Calculations on AlCu2Ni(11-20) surface (P3m1, No. 156) (d_slab = 8.0 Å) with DFT-PBE yield a surface energy γ of 1.43 J/m^2.
In the lab, KNaNb2O6 (alloy, Amm2) shows a Debye temperature of 513.1 K (from elastic constants, ultrasonic interferometry at 2.7-10.8 GPa). With SevenNet-l3i5 (machine-learned potential), we obtain for KNaNb2O6 (R3, No. 146) a shear sound speed (polycrystalline) of 2.283 km s⁻¹ and an elastic-constant Debye temperature TD of 324.5 K.
With r²SCAN+rVV10, we obtain for Hf substituting for Sr in SrAg2 (Imma) (1 in 8) (remark: doubtful: it includes the strain energy of another functional's geometry) a substitutional energy of 2.55 eV.
Calculations on a sheet of Na2ReI4Br2 with DFT (r2SCAN) (remark: doubtful: it includes the strain energy of another functional's geometry) yield an E_f of -0.94 eV/atom.
With DFT-PBEsol, we obtain for PdPt3S4Se4 (P-1, No. 2) an atomic volume of 21.3 Å^3/atom.
With DFT (r2SCAN), we obtain for MoNb2S8W (P-6m2, No. 187) (remark: doubtful) a N(E) within ~0.4 eV of EF of 0.350 states/eV per atom.
Calculations on a neutral Si interstitial in R8 Si (R-3) (32-atom cell) with DFT (r2SCAN) yield a computed gap between the highest occupied and lowest unoccupied levels of 0.000 eV.
With DFT (r2SCAN), we obtain for CaF8Mg3 (Pm-3m, No. 221) an E_f of -3.81 eV/atom.
Calculations on Pb3S2Te (P-3m1, No. 164) with DFT (r2SCAN) yield a lattice constant a of 4.356 Å and a unit-cell edge length c of 10.66 Å.
With DFT-PBEsol, we obtain for the (001) surface of CoPdSi2 (P21) (9.2 Å film) a mean nearest-neighbor separation of 2.331 Å, a separation of the film's two opposite outermost atomic planes of 8.083 Å and a minimum interatomic distance of 2.272 Å.
Calculations on N_O in stishovite (O2Si) (x_N = 25%) with mBJ yield a total magnetization of the cell of 1 μB and a highest spin magnetic moment among all atomic sites of 0.644 μB.
In the lab, MgO (Fm-3m) shows an electron affinity of 0.85 eV. Calculations on MgO(001) surface (d_slab = 17.0 Å) with DFT-PBE yield an E_vac − E_CBM of 1.60 eV.